Simulation summary

When SrMg2IrGa (space group #123) is calculated with r²SCAN, the V/N is 24.3 Å³ per atom. When KTlPuCl6 (space group P-31c) is calculated with r2SCAN+rVV10, the V/N is 33.0 Å³ per atom. When Sr2CeN2Cl2 (space group #139) is calculated with r²SCAN, the V/N is 22.0 Å³ per atom. We ran r²SCAN on AlAsO4 (space group Cmmm) and found that its V/N is 8.9 Å³ per atom. When AlAsO4 (P3121) is measured, the volume is 13.63 Å³/atom (293 K, diffraction). When RbPaBi2 (space group #166) is calculated with r2SCAN+rVV10, the V/N is 39.1 Å³ per atom. When SeS (selenium monosulfide) (space group #5) is calculated with r2SCAN+rVV10, the V/N is 27.1 Å³ per atom. When AsN2H6 (space group #2) is calculated with r2SCAN+rVV10, the V/N is 10.4 Å³ per atom. When Mn7W(PO4)12 (space group P1) is calculated with r2SCAN+U, the V/N is 11.5 Å³ per atom.